Simulation summary

BaRh5P2 [Immm]
functional: r²SCAN
ρ: 9.04 g/cc
formation energy with respect to competing phases: 15 meV atom⁻¹
cohesive energy: 5.23 eV atom⁻¹
DOS at EF: 0.35 per eV per atom

CsI2F [P4/mmm], (102) slab
functional: r2SCAN+rVV10
E_surf: 0.24 J m⁻²

Hg3Cl2 [Fdd2]
functional: r2SCAN+D4
formation energy from the elements: -0.53 eV atom⁻¹

MnFe3 [Pm-3n], (100) slab
functional: r²SCAN
work function φ: 4.07 eV

Ti4Rh3 [R-3]
functional: r²SCAN
rms group velocity of electrons at the Fermi energy: 2.33 10⁵ m/s
a-axis plasma frequency: 2.61 eV
b-axis plasma frequency: 2.61 eV
plasma energy along the c direction: 3.36 eV

ordered Mg0.25Zn0.75O [Pmn2_1], (210) slab
functional: r²SCAN
E_surf: 1.20 J m⁻²

Sr2Ir [Fm-3m]
functional: r²SCAN
absolute reflectance anisotropy between polarizations at 555 nm: 0 points

hexagonal perovskite Ba5Ta4O15
functional: r²SCAN
volume per atom: 14.4 Å3/atom
experimental value: volume = 14.29 Å³/atom (298 K, diffraction)

Gd2O2Te [I4/mmm], (105) surface
functional: r²SCAN
E_surf: 0.83 J m⁻²

strontium oxyorthosilicate (Sr3SiO5) [I4/mcm]
functional: r2SCAN0
static dielectric constant ε0: 17.2

calcium diazide (Ca(N3)2) [Fddd]
functional: r2SCAN+rVV10
net magnetic moment μ: 0.00 μB per atom

BeZnSn2As4 [I-4], temperature: 300, mass of: Sn, mass: 207.2
functional: Boltzmann equation in r2SCAN, with Sn's mass set to 207.2
average lattice thermal conductivity at 300 K (BTE, r2SCAN) with the atomic mass of one element changed: 14.26 W/m·K
largest principal value of the r2SCAN BTE lattice thermal conductivity tensor at 300 K with the mass of one element artificially altered: 14.98 W/m·K
lowest directional κL at 300 K (r2SCAN, phonon BTE, mass of one element altered): 12.81 W/m·K
ratio of maximum to minimum directional lattice thermal conductivity at 300 K from the Boltzmann transport equation with r2SCAN and an altered atomic mass for one element: 1.17
direction-averaged κL at 300 K without isotope scattering (r2SCAN phonon BTE, modified atomic mass for one element): 15.52 W/m·K
mean relative phonon linewidth at 300 K (BTE, r2SCAN, one element's mass changed): 0.43 %

Sc3Ni2Si3 [Cmcm]
functional: r²SCAN
bulk modulus: 130 GPa

Zr5Si4 [P4_12_12]
functional: r²SCAN
ρ: 5.67 g/cc
formation energy with respect to competing phases: 0 meV atom⁻¹
cohesive energy: 6.19 eV atom⁻¹
DOS at EF: 0.52 per eV per atom
experimental value: density = 5.682 g/cm³ (X-ray)

Mg5Ta3N8 [R-3m], wavelength: 633, thickness: 10
functional: r2SCAN, for the best-conducting or the mean polarisation
lowest plasmon energy for the most conductive or the average polarisation: 1.27 eV

BaZnBiF [P4/nmm]
functional: r2SCAN+rVV10
formation energy from the elements: -1.92 eV atom⁻¹

GaPO4 [I-4], window: 120 400
functional: GGA-PBEsol
wavenumber of the most intense Raman band in the 120–400 cm⁻¹ region: 386 cm^-1
Raman efficiency of the most intense line between 120 and 400 cm⁻¹: 131.8 10⁻⁹ per cm and steradian
combined scattering efficiency of all Raman peaks from 120 to 400 cm⁻¹ (longitudinal optical phonons omitted): 195.0 10⁻⁹ per cm and steradian
peak area of the strongest Raman mode in the 120–400 cm⁻¹ region normalized to the area of the entire spectrum: 60 %
frequency of the highest optical mode at q = 0 neglecting LO–TO splitting: 1036 cm^-1

Al2SiTe [I-42d]
functional: HSEsol
formation energy from the elements: -0.19 eV atom⁻¹

Ba2PdSn6 [P-3m1]
functional: r²SCAN
G: 21 GPa
E-modulus: 53 GPa

B2 ScAl [Pm-3m]
functional: Meep, on r2SCAN
248 nm extinction ratio as a wire-grid polarizer: 19.8 dB
wire-grid transmission for the passed polarisation at 248 nm: 42 %

Cd5TeS4 [I-4m2]
functional: AMSET without the carriers' screening of phonons (r2SCAN's bands fitted to HSE06's, with spin-orbit coupling)
μn at 600 K from AMSET: 102 cm²/Vs
AMSET power factor at 600 K and optimal electron doping: 3.6 μW/(cm K²)
S (AMSET, ne = 10¹⁹ cm⁻³, T = 600 K): -166 μV/K
zT_max (n-type, 600 K, assumed κ_lat): 0.18
AMSET-calculated n-type mobility at 600 K along the axis with the second-highest mobility: 103 cm²/Vs
1/τ_POP (electrons, pure crystal, 600 K): 96.7 per ps

ZnAlAsS [R3m]
functional: r²SCAN
ρ: 3.90 g/cc
formation energy with respect to competing phases: 2 meV atom⁻¹
cohesive energy: 3.52 eV atom⁻¹

Ba2GeTe2S2 [P2_1/m]
functional: r2SCAN+rVV10
ρ: 4.97 g/cc
formation energy with respect to competing phases: -23 meV atom⁻¹
cohesive energy: 4.34 eV atom⁻¹

Heusler TiMnCo2
functional: r²SCAN
ρ: 7.33 g/cc
formation energy with respect to competing phases: -27 meV atom⁻¹
cohesive energy: 4.72 eV atom⁻¹
DOS at EF: 0.36 per eV per atom

ScZrBi [I4/mmm]
functional: r²SCAN
spin polarization P of the electric current (P < 0 for minority spin): 0.00 %
minimum plasma frequency over all directions: 2.44 eV
largest plasma energy ħω_p along any direction: 3.67 eV
resistivity–mean free path product: 15.1 10⁻¹⁶ Ω m²
resistivity–mean free path product along the most favorable axis: 12.2 10⁻¹⁶ Ω m²
resistivity × electron MFP, worst axis: 29.0 10⁻¹⁶ Ω m²

Cr3Te4 [C2/m], (100) slab
functional: r²SCAN
work function φ: 5.23 eV
experimental value: Cr3Te4 (C2/m): work function = 5.49 eV (film, 7 nm, synchrotron photoemission)

NaTl3Te2 [C2/m]
functional: strained cells' levels (r2SCAN, without spin-orbit coupling)
hole deformation potential: 2.3 eV

ZnIn2GeP4 [I-42m]
functional: evGW0
theoretical E_gap: 1.85 eV

Na3Cu2FeO6 [C2/m]
functional: Boltzmann equation in the hybrid HSE06
remark: without scattering by spins
highest-to-lowest directional ratio of lattice thermal conductivity κl at 300 K obtained by solving the BTE with HSE06: 2.17
HSE06-BTE phonon thermal conductivity at 300 K, minimised over all directions: 7.06 W/m·K
Tr(κph)/3 at 300 K at the HSE06 level: 11.92 W/m·K

Ta13W3 [Amm2]
functional: r²SCAN
spread of SC gap Δ(k) over the FS, r2SCAN: 30 %
intrinsic coherence length ξ0 from r²SCAN: 92 nm
clean-limit London penetration depth: 35 nm
λ⟨ω²⟩ (r2SCAN): 171 meV²
logarithmic moment ω_log of the Eliashberg spectral function at the r2SCAN level: 13.0 meV

Cs2PdAs2 [Cmcm]
functional: HSE
theoretical smallest valence-to-conduction band separation at the same k-point: 1.87 eV
ρ: 4.97 g/cc
formation energy with respect to competing phases: -110 meV atom⁻¹

Y2AuSn [Amm2]
functional: GGA-PBEsol
net magnetic moment μ: 0.00 μB per atom